When SrZrO3 (Pnma) is measured, the formation enthalpy is -1767.3 kJ/mol (298 K). HSE06 gives orthorhombic SrZrO₃ (space group Pnma, No. 62) a formation energy per atom of -3.43 eV/atom.

Experiment gives La10OSe14 (I41/acd) a = 15.888, c = 21.014 Å (153 K, diffraction). LAK predicts that tetragonal La₁₀OSe₁₄ (space group I4₁/acd, No. 142) has an a-axis lattice constant of 16.221 Å and a c-axis length of 21.530 Å.

revPBE+D3 gives orthorhombic CaIrO₃ (space group Cmcm, No. 63) a c33 of 341 GPa, a c44 of 63.6 GPa and a c66 of 78.3 GPa.

Measurements on LiIO3 (P63) find a refractive index of 1.86 (single crystal) and a size of the birefringence of 0.1406 (α, single crystal, at 1060 nm). LDA predicts that hexagonal LiIO₃ (remark: of the electrons alone, at long wavelengths) has a refraction index of 2.09 and a birefringence Δn of 0.128.

In experiments on KSb5S8 (Pc), the optical gap is 1.82 eV (crystalline). G₀W₀@r2SCAN predicts that monoclinic KSb₅S₈ (space group Pc, No. 7) (on the r2SCAN+rVV10 structure) has a computed band gap of 2.36 eV.

optB86b-vdW predicts that rock salt TiN (space group Fm-3m, No. 225) (remark: the same as its TO mode, since it is a metal in this method) has a zone-center LO phonon frequency of 528 cm⁻¹.

revPBE gives triclinic CuSO₄·5H₂O (space group P-1, No. 2) (remark: it relaxed far from the starting structure) a μ_spin(Cu) of 0.69 μB.

In experiments on In2O3 (Ia-3), the band gap is 2.8 eV (cubic, direct). HSEsol gives bixbyite In₂O₃ a computed band gap of 2.67 eV.